DFT results

orthorhombic ordered Hf₀.₅Zr₀.₅O₂ in Pmmn, #59, under +0.75% shear between [010] and [100]
functional: HSE06
theoretical Eg^dir: 5.900 eV

Rb2Ga2SiGe in P-6m2, +1% biaxial strain in the (0001) plane
functional: PBEsol
remark: doubtful: the gap is so narrow that the bands may be crossed or inverted
theoretical Eg^dir: 0.176 eV

orthorhombic GaAl₂N₃ (gallium aluminum nitride) in Imm2, #44, same cell size and shape as ScAl₂N₃
functional: HSE06
theoretical Eg^dir: 3.880 eV
lab value: GaAl2N3 (alloy, P63mc): band gap 4.87 eV (film, optical transmittance and reflectance)

Be2CuGaSe4 in I-42m
functional: v2-sregTM
theoretical Eg^dir: 1.963 eV

Na4OCl2 in I4/mmm
functional: N12
theoretical Eg^dir: 2.313 eV

ZnSiN2 in R-3m, +1% uniaxial strain along [11-20], other dimensions held
functional: rMS-RPBEl
theoretical Eg^dir: 2.945 eV

scheelite-type BaWO4 in I41/a, started as C2/c
functional: HSE06
theoretical Eg^dir: 6.306 eV

cubic Sr₃PCl₃ in Pm3̄m, #221
functional: r²SCAN
theoretical Eg^dir: 1.963 eV

cubic Ca₂AuSb (calcium gold antimonide) in Fm3̄m, #225, same cell size and shape as Sr₂AuSb
functional: MS0
theoretical Eg^dir: 0.266 eV

tetragonal Sr₂Ca₂SbBiO in I4mm, #107, [001] axis strained uniaxially by +1%
functional: HSE06
theoretical Eg^dir: 1.535 eV

rhombohedral Bi₆WO₁₂ (bismuth tungsten oxide) in R3̄, #148, under +4.5% shear between [11̄00] and [112̄0]
functional: B1WC
theoretical Eg^dir: 3.639 eV

tetragonal Ca₃SnSe₄ (calcium tin selenide) in P4/mmm, #123, (001) biaxial strain, ε = -0.8%
functional: HSE06
theoretical Eg^dir: 0.656 eV
energy relative to the unstrained structure: 1.426 meV atom⁻¹
average in-plane stress (σxx + σyy)/2 (tensile > 0): -1.098 GPa

monoclinic LuAlCl₆ (lutetium aluminum chloride) in C2, #5
functional: TASK
theoretical Eg^dir: 6.665 eV

monoclinic Rb₂Li₂ThO₄ (rubidium lithium thorium oxide) in C2/m, #12
functional: r²SCAN
theoretical Eg^dir: 4.383 eV

rhombohedral Zn₂ScIn₃O₈ (zinc scandium indium oxide) in R3̄m, #166
functional: DSH
theoretical Eg^dir: 4.633 eV

trigonal Al₃PAs₂ in P3m1, #156, [11̄00] axis strained uniaxially by +1%
functional: rev-vdW-DF2
theoretical Eg^dir: 2.096 eV

chalcopyrite cadmium silicon diarsenide in I4̄2d, #122, under +3% shear between [110] and [001]
functional: HSE06
theoretical Eg^dir: 1.355 eV
energy relative to the unstrained structure: 3.251 meV atom⁻¹
σ_shear: 1.447 GPa
lab value: unstrained CdSiAs2 (chalcopyrite, I-42d): band gap 1.6 eV (298 K)

trigonal W₃MoS₅Se₃ in P3m1, #156
functional: HISS
theoretical Eg^dir: 1.523 eV

monoclinic BiSb₃S₆ in Cm, #8, at 1.5 GPa
functional: HISS
theoretical Eg^dir: 1.049 eV

MgTe in F-43m, +2% uniaxial strain along [001]
functional: r²SCAN
theoretical Eg^dir: 3.054 eV
lab value: unstrained MgTe (F-43m): band gap 3.6 eV

orthorhombic NaAu₂PSe₄ in I222, #23, at 1.5 GPa
functional: GW (G0W0@r2SCAN)
theoretical Eg^dir: 2.006 eV

α-V2O5 in Pmmn, +1% biaxial strain in the (001) plane, other dimensions held
functional: PBE0
theoretical Eg^dir: 4.487 eV
lab value: unstrained V2O5 (Pmmn): smallest direct gap 2.3 eV (powder, diffuse reflectance)

tetragonal BaLaS₂F in P4/nmm, #129, (100) biaxial strain, ε = +1%
functional: revPBE0
theoretical Eg^dir: 2.171 eV
energy relative to the unstrained structure: 1.615 meV atom⁻¹
average in-plane stress (σxx + σyy)/2 (tensile > 0): 0.965 GPa

Rb2HfF6 in P-3m1
functional: HSE06
theoretical Eg^dir: 9.549 eV

AlTe in R3m
functional: DD-r2SCANH
theoretical Eg^dir: 2.791 eV

monoclinic CsRbAu₂Te₂Se₄ in C2, #5, [100] axis strained uniaxially by +0.5%
functional: r²SCAN
remark: doubtful: two programs disagree under PBEsol
theoretical Eg^dir: 1.530 eV

monoclinic ZnN₆ (zinc nitride) in C2, #5, uniaxial strain ∥ [100]: +3%, transverse dimensions constant
functional: HSE06
theoretical Eg^dir: 5.033 eV

tetragonal CaBiO₂I in I4mm, #107, same cell size and shape as PbBiO₂I
functional: HSE06
theoretical Eg^dir: 2.869 eV
median of the optical transition energies: 7.250 eV

orthorhombic GaAl₄PAs₄ in Imm2, #44, at 3 GPa
functional: DD-RSH-CAM
theoretical Eg^dir: 2.383 eV

K2SeO4 in I4/mmm
functional: HISS
theoretical Eg^dir: 3.586 eV

rhombohedral Pb₃Sn₂S₂Se₃ in R3m, #160
functional: HSE06
theoretical Eg^dir: 0.462 eV

rhombohedral La₂GaCoO₆ (lanthanum gallium cobalt oxide) in R3̄, #148
functional: PBEsol+SOC
theoretical Eg^dir: 0.604 eV